First-principles data

Formula, Space group, System, Method, Remark, Result, measured
double perovskite LiLa2OsO6, -, -, DFT (PBEsol), -, a-axis length 5.505 Å; b 5.709 Å; lattice parameter c 9.530 Å; ρ_calc 7.731 g/cm^3; mean nearest-neighbour distance 2.064 Å; angle between the a and c axes of the conventional cell 125.0 degrees, "a = 5.544, b = 5.631 Å (powder, 3.5 K, neutron diffraction, on the paper's own axes)"
Ta3WB3, R3m, uniaxial [0001] strain of +0.75%, DFT (r2SCAN), -, a-axis length 3.209 Å; lattice parameter c 30.46 Å; ρ_calc 13.93 g/cm^3; mean nearest-neighbour distance 2.233 Å; min. Ta–1NN distance 2.230 Å; first-shell Ta bond distance (max.) 2.292 Å, -
LiS8, Cm, at 1.5 GPa, DFT (r2SCAN), -, a-axis length 10.12 Å; b 7.562 Å; lattice parameter c 6.126 Å; ρ_calc 2.343 g/cm^3; mean nearest-neighbour distance 1.957 Å; min. S–1NN distance 1.875 Å, -
rhombohedral LaCuO3, -, uniaxial [0001] strain of -3%, DFT (r2SCAN), -, a-axis length 5.549 Å; lattice parameter c 12.78 Å; ρ_calc 7.325 g/cm^3; mean nearest-neighbour distance 2.052 Å; min. La–1NN distance 2.471 Å; first-shell La bond distance (max.) 2.682 Å, "unstrained LaCuO3 (R-3c): a = 5.499, c = 13.217 Å (diffraction)"
C18H8B2N4O4, P-1, -, r2SCAN+D3(BJ), doubtful: two programs disagree under rVV10, a-axis length 5.824 Å, "a = 5.962, b = 6.024, c = 12.686 Å (single crystal, 173 K, single-crystal X-ray diffraction, on the paper's own axes)"
MnAlSi, Pnma, -, hybrid DFT (HSE06), -, a-axis length 5.979 Å; b 3.005 Å; lattice parameter c 7.825 Å; ρ_calc 5.197 g/cm^3; mean nearest-neighbour distance 2.421 Å, -
CuAuLi8, I41/a, biaxially strained by -0.5% in the (001) plane, DFT (r2SCAN), -, a-axis length 8.757 Å; lattice parameter c 8.297 Å; ρ_calc 3.299 g/cm^3; mean nearest-neighbour distance 2.706 Å; min. Au–1NN distance 2.749 Å; first-shell Au bond distance (max.) 2.814 Å, -
CH7N7O4, Pc, at 3 GPa, HSE06+D3, -, a-axis length 3.270 Å; b 7.025 Å; lattice parameter c 13.51 Å; ρ_calc 1.953 g/cm^3; mean nearest-neighbour distance 1.112 Å; min. N–1NN distance 1.005 Å, "CH7N7O4 (Pc): a = 3.599 Å (single crystal, 293 K, single-crystal X-ray diffraction, on the paper's own axes)"
Na2LiMoO3F3, R3, -, hybrid DFT (HSE06), -, a-axis length 5.340 Å; lattice parameter c 15.15 Å; ρ_calc 3.380 g/cm^3; mean nearest-neighbour distance 1.959 Å, -
wurtzite CdO, -, uniaxial [11-20] strain of -1%, DFT (PBEsol), -, a-axis length 3.638 Å; lattice parameter c 5.698 Å; ρ_calc 6.579 g/cm^3; mean nearest-neighbour distance 2.187 Å; min. O–1NN distance 2.187 Å; first-shell O bond distance (max.) 2.210 Å, "unstrained CdO (cubic, Fm-3m): density 8150 kg/m³, or 8.15 g/cm³ (298 K)"
TiVRh, P2/c, at p = 5 GPa, DFT (r2SCAN), -, a-axis length 6.019 Å; b 6.122 Å; lattice parameter c 9.608 Å; ρ_calc 7.978 g/cm^3; mean nearest-neighbour distance 2.526 Å; min. Ti–1NN distance 2.530 Å, -
Sc3Sn, Pm-3m, -, DFT (r2SCAN), -, a-axis length 4.514 Å; ρ_calc 4.579 g/cm^3; mean nearest-neighbour distance 3.192 Å, -
BaPdZn3, Pm-3m, at p = 6 GPa, DFT (r2SCAN), -, a-axis length 4.759 Å; ρ_calc 6.779 g/cm^3; mean nearest-neighbour distance 2.576 Å; min. Zn–1NN distance 2.379 Å; first-shell Zn bond distance (max.) 2.379 Å; ΔV/V0 -7.909 %, -
YBiIn2O6, P-6m2, -, hybrid DFT (HSE06), -, a-axis length 3.664 Å; lattice parameter c 25.16 Å; ρ_calc 7.078 g/cm^3; mean nearest-neighbour distance 2.160 Å, -
WMo2S2Se2Te2, P3m1, biaxially strained by -3% in the (0001) plane, r2SCAN+D3(BJ), -, a-axis length 3.220 Å; lattice parameter c 20.67 Å; ρ_calc 7.628 g/cm^3; mean nearest-neighbour distance 2.534 Å; min. Te–1NN distance 2.675 Å; first-shell Te bond distance (max.) 2.676 Å, -
α-SrSiO3, C2/c, -1.5% biaxial strain in the (010) plane, DFT (r2SCAN), -, a-axis length 12.17 Å; b 7.264 Å; lattice parameter c 10.75 Å; ρ_calc 3.692 g/cm^3; mean nearest-neighbour distance 1.777 Å; min. Si–1NN distance 1.590 Å, "SrSiO3 (C2/c): a = 12.305, b = 7.129, c = 10.861 Å (single crystal, single-crystal diffraction, on the paper's own axes); unstrained SrSiO3 (monoclinic, C2/c): density 3.65 g/cm³"